Computed values

* tetragonal AgYTe₂ (P4̄2₁m, tetragonal): r2SCAN V/N 29.9 Å³ per atom
* BaSrNH (R-3m): r2SCAN+rVV10 V/N 21.4 Å³ per atom
* orthorhombic W₂BeB₃ (Pmm2, orthorhombic): PBEsol V/N 8.9 Å³ per atom
* tetragonal BiOBr (P4/nmm): r2SCAN V/N 21.9 Å³ per atom; vs experiment: volume = 20.64 Å³/atom (diffraction)
* Nb2W (I4/mmm): PBEsol V/N 16.8 Å³ per atom
* AcSbO4 (I41/a): r2SCAN V/N 15.5 Å³ per atom
* trigonal Hf₂In₃CCl₂ (P3̄m1, trigonal): r2SCAN+rVV10 V/N 21.5 Å³ per atom
* monoclinic Cd₃AsBr₃ (Pm, monoclinic): r2SCAN+rVV10 V/N 31.5 Å³ per atom
* rhombohedral BaSn₄P₅ (R3̄m, rhombohedral): r2SCAN V/N 23.3 Å³ per atom
* ZnAl2S4 (R-3m): r2SCAN V/N 20.6 Å³ per atom; vs experiment: ZnAl2S4 (Fd-3m): volume = 17.88 Å³/atom (diffraction)
* K2TeI4 (P4/mmm), no spin: r2SCAN V/N 45.8 Å³ per atom
* orthorhombic YOsB₂ (Pnma, orthorhombic): r2SCAN V/N 12.4 Å³ per atom